Calculated properties

We ran DFT (r2SCAN) on LaRu2P2 [I4/mmm, #139] and found that its volume is 17.8 Å^3/atom.
We ran DFT (r2SCAN) on Hf5MoC4 [P-3m1, #164] (remark: doubtful: the k-mesh, or the interpolation on it, may be too coarse) and found that its average DOS within approximately ±0.2 eV of the Fermi level is 0.351 states/eV per atom.
When D019 Ti3Sn [P6_3/mmc, #194] is calculated with DFT (PBEsol), the volume is 17.4 Å^3/atom.
When GaAlP2 [P3m1] (+1% uniaxial strain along [0001]) is calculated with DFT (r2SCAN), the direction-averaged hole mass mh (harmonic mean) is 0.336 m₀, the strain energy is 1.139 meV per atom and the uniaxial stress (+ tensile, − compressive) is 1.778 GPa.
When HfTaNb2N4 [C2/m, #12] (+2% uniaxial strain along [100], other dimensions held) is calculated with DFT (PBE), the mean NN distance is 2.200 Å, the shortest N–X distance (X in the first shell) is 2.171 Å and the maximum distance from N to its first-shell neighbors is 2.399 Å.
We ran MEAM (force field) on Cu [Fm-3m] (at 8 GPa) and found that its volume is 11.2 Å^3/atom. When Cu (Fm-3m) at ambient pressure is measured, the volume is 11.81 Å³/atom (diffraction).
When LaNaO2 [R-3m, #166] (on the lattice of LaCuO2) is calculated with DFT (PBE) (remark: without LO-TO splitting), the highest-frequency Γ mode without LO–TO splitting is 693 cm^-1.
We ran DFT (r2SCAN) on 15R-zinc(II) sulfide and found that its ΔHf is -0.98 eV per atom. In the lab, ZnS (zincblende, F-43m) shows a formation enthalpy of -206 kJ/mol (298.15 K).
When SnSi2O6 [C2, #5] (-0.8% biaxial strain in the (001) plane) is calculated with rigid-ion Morse (force field), the strain energy is 0.366 meV per atom and the average in-plane stress (tensile positive) is -0.475 GPa.
When manganese thiophosphate [C2/m, #12] (+1.5% uniaxial strain along [010]) is calculated with LDA+U, the highest spin moment of any atom is 4.348 μ_B. As measured, unstrained MnPS3 (C2/m) has an ordered moment of 4.43 μB (for Mn, by neutron diffraction).
We ran SevenNet-l3i5 (machine-learned potential) on Ti2TaCo3 [P4/mmm, #123] and found that its compression modulus is 166 GPa.
When ordered InSbSe1.5Te1.5 [Imm2, #44] (-3% uniaxial strain along [001]) is calculated with PET-MAD-S 1.6 (machine-learned potential), the strain energy is 2.952 meV per atom and the uniaxial stress (+ tensile, − compressive) is -1.059 GPa.
We ran DFT (PBE) on KSrCO3F [P-6m2, #187] (on the lattice of KCaCO3F) and found that its me* is 0.61 m₀.
When ordered Ga0.875Al0.125P0.375As0.625 [Cm, #8] (+3% uniaxial strain along [001]) is calculated with HSE06@PBE, the theoretical E_gap is 1.29 eV.
We ran DFT (PBEsol) on TiVW2N2 [C222, #21] and found that its average DOS within approximately ±0.4 eV of the Fermi level is 0.440 states/eV per atom.
We ran PET-OMat-S (machine-learned potential) on Cu2In5 [I4/mmm, #139] and found that its volume is 21.8 Å^3/atom.